Calculated properties

| formula | space group | system | method | atomic volume [Å³/atom] | experimental value |
|---|---|---|---|---|---|
| AlTe (aluminium monotelluride) | R3m | at 6 GPa | rev-vdW-DF2 | 27.0 | - |
| GaNbO$_4$ (gallium orthoniobate) | C2/m | +4.5% biaxial strain in the (010) plane | hybrid DFT (HSE06) | 13.0 | unstrained GaNbO4 (C2): volume = 12.59 Å³/atom (diffraction) |
| Sr2OIBr | Ima2 | - | SevenNet-l3i5+D3(BJ) (machine-learned potential) | 29.3 | - |
| Bi2WO6 | Aea2 | -2.25% uniaxial strain along [010] | DFT (r2SCAN) | 13.8 | unstrained Bi2WO6 (Pca21): volume = 13.53 Å³/atom (296 K, diffraction) |
| NaBiHf2O6 | Imm2 | -1% uniaxial strain along [001] | HISS+SOC | 13.1 | - |
| CuSi2P3 | Cm | - | hybrid DFT (HSE06) | 18.0 | - |
| beta-diarsenic tritelluride | - | -4.5% uniaxial strain along [0001] | DFT (LDA) | 25.9 | unstrained As2Te3 (C2/m): volume = 28.45 Å³/atom (diffraction) |
| GaZn$_2$LiS$_4$ | I-42m | - | DFT (PBEsol) | 19.4 | - |
| BiTaNa$_2$O$_6$ | R3 | +0.8% biaxial strain in the (10-10) plane | DFT (r2SCAN) | 12.5 | - |
| BeTe (beryllium telluride) | P4$_2$/mnm | +2% uniaxial strain along [110] | r²SCAN+D4 | 23.6 | - |
| SnCaAg$_2$Cl$_6$ | R3 | - | DFT (PBEsol) | 25.5 | - |
| SnIrFeMn | Pmmm | - | MS-B86bl | 14.8 | - |